DFT results

Within rSCAN, Co2AlGe2 (space group P-3m1) (on the lattice of Co2AlSi2) is found to have a density of states within about 0.2 eV of the Fermi level of 0.300 states/eV per atom.

intermetallic YZn$_2$Al (space group #166) was studied in SCAN, where its density of states within about 0.2 eV of the Fermi level equals 0.455 states/eV per atom and its mean Fermi velocity equals 6.877 10⁵ m/s.

intermetallic Mg$_4$PdAg (space group #123) was studied in AM05, where its density of states within about 0.2 eV of the Fermi level equals 0.341 states/eV per atom.

intermetallic VNi$_6$Cd (space group #123) was studied in r2SCAN, where its density of states within about 0.2 eV of the Fermi level equals 0.872 states/eV per atom.

Within HSE06, intermetallic Lu$_2$In (space group #194) (keeping the Y$_2$In lattice) is found to have a density of states within about 0.2 eV of the Fermi level of 0.742 states/eV per atom.

Within rVV10, calcium scandium selenide (CaScSe$_2$) (space group #166) (keeping the CaYSe$_2$ lattice) is found to have a density of states within about 0.2 eV of the Fermi level of 0.622 states/eV per atom and a mean Fermi velocity of 3.687 10⁵ m/s.

Within PBEsol, InGa2Se2 (space group R3m) is found to have a density of states within about 0.2 eV of the Fermi level of 0.302 states/eV per atom.

Within AM05, intermetallic WRu$_2$ (space group #2) is found to have a density of states within about 0.2 eV of the Fermi level of 0.757 states/eV per atom.

Within HSEsol, intermetallic TaFePtPd (space group #119) ((001) plane strained biaxially by -1%) is found to have a density of states within about 0.2 eV of the Fermi level of 0.347 states/eV per atom, a spin polarisation near the Fermi level of -28.92 %, a largest spin moment on one atom of 2.856 μB, an energy relative to the unstrained cell of 3.296 meV/atom and a mean in-plane stress, positive in tension of -3.705 GPa.

Within HSE12s+SOC, lutetium copper silicide (LuCuSi) (space group #194) is found to have a density of states within about 0.2 eV of the Fermi level of 0.208 states/eV per atom.

Ti3WRu4 (space group P4/mmm) was studied in EV93, where its density of states within about 0.2 eV of the Fermi level equals 0.570 states/eV per atom.

WC-type niobium nitride (space group #187) ((10$\bar{1}$0) plane strained biaxially by -3%) was studied in LDA, where its density of states within about 0.2 eV of the Fermi level equals 0.128 states/eV per atom, its Drude plasma energy (mean over directions) equals 2.475 eV, its resistivity times mean free path, ρλ (mean over directions) equals 36.21 10⁻¹⁶ Ω m², its energy relative to the unstrained cell equals 49.23 meV/atom and its mean in-plane stress, positive in tension equals -25.73 GPa. Experiment gives NbN (Fm-3m) a plasma energy of 7.17 eV (film, 295 K, Drude-Lorentz fit to published optical spectra).